Calculated properties

With r²SCAN, we obtain for Pt3Ni3Sn2 in P-4m2 (remark: doubtful) a DOS near EF (about ±0.2 eV) of 0.387 states/eV per atom.
Calculations on alpha-Co in P63/mmc, hexagonal (+3.6% equibiaxial strain in (0001), other strain components zero) with LDA yield a DOS near EF (about ±0.2 eV) of 0.922 states/eV per atom, a spin polarisation of the electronic states near the Fermi level of -59.69 % and a largest atomic spin magnetic moment of 1.631 μ_B. As measured, unstrained Co (P63/mmc) has an ordered moment of 1.71 μB (powder, for Co).